Calculated properties

HSE06+D3(BJ) run on TaNbS4 (space group P-3m1), -2% biaxial strain in the (0001) plane finished: volume = 17 Å³/atom
hybrid DFT (HSE06) run on tetragonal Pt5 Si2 Y2 (space group P4/mmm) finished: volume = 17 Å³/atom
PET-MAD-S 1.6 (machine-learned potential) run on ZnGeF6 (space group P-31c) finished: volume = 11 Å³/atom
MACE-MPA-0 (machine-learned potential) run on monoclinic O7 Si2 Ti2 (space group C2/m), +0.75% [010] uniaxial strain finished: volume = 11 Å³/atom
GFN1-xTB (tight binding) run on orthorhombic ordered MoS0.5Se1.5 (space group Pmm2) (remark: doubtful: it relaxed to a cell whose proportions differ from the given one's by over 8%) finished: volume = 20 Å³/atom
PET-OMAD-S (machine-learned potential) run on Pt7Cu (space group Fm-3m), -1% uniaxial strain along [111] finished: volume = 15 Å³/atom [experiment: unstrained Pt7Cu (Fm-3m): volume = 14.77 Å³/atom (diffraction)]
PET-OMat-S (machine-learned potential) run on Be2Cd3Se3Te2 (space group R3m) finished: volume = 27 Å³/atom
DFT (PBEsol) run on V5Pd2 (space group I4/mmm) finished: volume = 13 Å³/atom
DFT (PBEsol) run on orthorhombic S2 Sc4 Te1 (space group Cmcm), biaxially strained by +1.5% in the (010) plane finished: volume = 20 Å³/atom
DFT (PBEsol) run on monoclinic ordered SnS0.75Te0.25 (space group C2/m) finished: volume = 25 Å³/atom
r2SCAN+D3(BJ) run on trippkeite CuAs2O4, biaxially strained by +1.5% in the (110) plane finished: volume = 15 Å³/atom [experiment: unstrained CuAs2O4 (P42/mbc): volume = 14.69 Å³/atom (diffraction)]
DFT (PBEsol) run on monoclinic Al1 As5 Ga6 N2 (space group Cm), -2.4% [010] uniaxial strain finished: volume = 19 Å³/atom
DFT (PBEsol) run on RuMo4Ni (space group P3m1), at 2.5 GPa finished: volume = 14 Å³/atom
DFT (r2SCAN) run on chalcopyrite CuBSe2 finished: volume = 17 Å³/atom
CHGNet 0.3.0 (machine-learned potential) run on orthorhombic Ni1 Pt1 (space group Pmmn) finished: volume = 13 Å³/atom
HSE12s run on Hg4SSe2Te (space group I-42m) finished: volume = 30 Å³/atom
vdW-DF-cx run on monoclinic ordered Mg0.5Cd0.25Zn0.25Te (space group Cm) finished: volume = 33 Å³/atom
PET-MAD-S 1.6 (machine-learned potential) run on rhombohedral Cd4 Se4 Sn1 Te1 (space group R3m), biaxially strained by +1.6% in the (0001) plane finished: volume = 25 Å³/atom
DFT (r2SCAN) run on cubic Ir1 Sn2 (space group Fm-3m) finished: volume = 22 Å³/atom [experiment: volume = 21.22 Å³/atom (diffraction)]
DFT (r2SCAN) run on CaNiCl4 (space group I4/mcm) finished: volume = 22 Å³/atom
DFT (r2SCAN) run on monoclinic ordered In0.5Ga1.5NAs (space group Cm), pressurized to 3 GPa finished: volume = 17 Å³/atom
hybrid DFT (HSE06) run on orthorhombic ordered Ag2In0.5Ga0.5 (space group Cmcm), biaxially strained by -1.5% in the (100) plane finished: volume = 18 Å³/atom
DFT (LDA) run on monoclinic Al4 N3 P1 (space group Cm) finished: volume = 12 Å³/atom
DFT (r2SCAN) run on Mn13Fe3 (space group Amm2), +1.2% biaxial strain in the (100) plane (remark: doubtful: it relaxed to a cell whose proportions differ from the given one's by over 8%) finished: volume = 14 Å³/atom
PET-OMat-S (machine-learned potential) run on hexagonal As2 Sc3 Te1 (space group P63/mmc) finished: volume = 22 Å³/atom
DFT (r2SCAN) run on rhombohedral Fe3 Ir1 Sc2 (space group R-3m), magnetic configuration: parallel (remark: doubtful) finished: volume = 15 Å³/atom
DFT (PBEsol) run on AgIn5 (space group Cmmm), -0.8% biaxial strain in the (100) plane finished: volume = 23 Å³/atom
DFT (r2SCAN) run on tetragonal Ag3 Pt4 W1 (space group I4/mmm) finished: volume = 16 Å³/atom
DFT (PBEsol) run on orthorhombic Br2 Li1 O4 Sb3 (space group Amm2), biaxially strained by +1% in the (100) plane finished: volume = 17 Å³/atom
PET-MAD-S 1.6 (machine-learned potential) run on In3Ga3P2As4 (space group P3m1) finished: volume = 25 Å³/atom
PET-MAD-S 1.6 (machine-learned potential) run on Sn4Te5S (space group C2/m) (remark: doubtful: it relaxed to a cell whose proportions differ from the given one's by over 8%) finished: volume = 32 Å³/atom
BEEF-vdW run on TiW2Al5 (space group P4/mmm), +1% uniaxial strain along [110] finished: volume = 15 Å³/atom